Q: What does DFT-r2SCAN give for ScH2F in #123?
A: The formation energy is -1.60 eV/atom.

Q: What does DFT (LDA) give for NaTi3Se6 in P-3m1?
A: The formation energy is -1.24 eV/atom.

Q: What does r²SCAN+rVV10 give for MoOs2Al in Fm-3m?
A: The formation energy is -0.20 eV/atom.

Task: estimate the DFT (LDA) result for FePSe3 in #148 (remark: doubtful: it includes the strain energy of another functional's geometry).
Answer: formation energy -0.17 eV/atom

Task: estimate the TPSS result for WNiGe in #129 (remark: doubtful: it includes the strain energy of another functional's geometry).
Answer: formation energy -0.01 eV/atom

Q: What does PET-OMat-S (machine-learned potential) give for TaV2N3 in #139?
A: The formation energy is -1.03 eV/atom.

Task: estimate the DFT-PBEsol result for ordered Hf0.5Ti0.5Ge in #51.
Answer: formation energy -0.52 eV/atom

Task: estimate the DFT (LDA) result for RhCo2Ag in P3m1 (remark: doubtful: it includes the strain energy of another functional's geometry).
Answer: formation energy 0.27 eV/atom

Task: estimate the DFT-PBE result for Mn3CuO4 in #166 (remark: doubtful: it includes the strain energy of another functional's geometry).
Answer: formation energy -1.11 eV/atom

Q: What does SevenNet-l3i5 (machine-learned potential) give for WRuGeSi3 in #99?
A: The formation energy is -0.27 eV/atom.

Task: estimate the DFT-PBE result for ordered CuGa0.5Al1.5 in #47.
Answer: formation energy -0.01 eV/atom

Task: estimate the SevenNet-0 (machine-learned potential) result for B4NPAs2 in #25 (remark: doubtful: it includes the strain energy of another functional's geometry).
Answer: formation energy 0.28 eV/atom

Q: What does DFT-r2SCAN give for GaAlNAs in Pmm2?
A: The formation energy is -0.47 eV/atom.

Task: estimate the DFT-PBE result for Ti4Nb2CN in P-3m1.
Answer: formation energy -0.72 eV/atom

Task: estimate the DFT-PBE result for HfSiC2 in #186.
Answer: formation energy -0.08 eV/atom

Q: What does optB88-vdW give for NbZrSi2O8 in #115 (remark: doubtful: it includes the strain energy of another functional's geometry)?
A: The formation energy is -2.70 eV/atom.

Q: What does PET-OMAD-S+D3(BJ) (machine-learned potential) give for Y2Sc3GaN6 in C2/m?
A: The formation energy is -1.75 eV/atom.

Task: estimate the PBE+U result for SrTlCr2F11 in #87.
Answer: formation energy -2.85 eV/atom

Task: estimate the DFT-r2SCAN result for Sr2SnTiO6 in #87.
Answer: formation energy -2.96 eV/atom

Task: estimate the PET-OMat-S (machine-learned potential) result for ZrCd in P4/nmm.
Answer: formation energy -0.13 eV/atom

Q: What does DFT-PBE give for MgTi2O5 in #59?
A: The formation energy is -2.88 eV/atom.
Experimentally, MgTi2O5 (Cmcm) has a formation enthalpy of -3.251 eV/atom (298 K, NIST-JANAF thermochemical tables).

Q: What does MACE-MPA-0 (machine-learned potential) give for BaMgOS in #160?
A: The formation energy is -1.92 eV/atom.

Q: What does DFT-PBE give for La11Co4Ge6 in C2/m?
A: The formation energy is -0.59 eV/atom.

Q: What does DFT-r2SCAN give for Ge2Ga2O5 in #164 (remark: doubtful: it includes the strain energy of another functional's geometry)?
A: The formation energy is -1.19 eV/atom.

Task: estimate the DFT-r2SCAN result for ordered Al0.5Ga0.5P in #123.
Answer: formation energy -0.19 eV/atom

Task: estimate the PET-MAD-S 1.6 (machine-learned potential) result for B2Te5 in #87.
Answer: formation energy 0.16 eV/atom

Q: What does optB86b-vdW give for ZnSnN2 in #187?
A: The formation energy is 0.64 eV/atom.

Q: What does LAK give for antiperovskite ZnCNi3 (remark: doubtful: it includes the strain energy of another functional's geometry)?
A: The formation energy is 0.01 eV/atom.

Task: estimate the DFT-PBEsol result for MnPtTe2 in Imm2.
Answer: formation energy -0.09 eV/atom

Task: estimate the DFT-PBEsol result for Ga5AlN2P4 in #8.
Answer: formation energy -0.35 eV/atom

Task: estimate the SevenNet-l3i5 (machine-learned potential) result for CuScHfTiO6 in R3.
Answer: formation energy -2.82 eV/atom

Q: What does MACE-MPA-0 (machine-learned potential) give for ordered Ga0.5In0.5N in #156?
A: The formation energy is -0.19 eV/atom.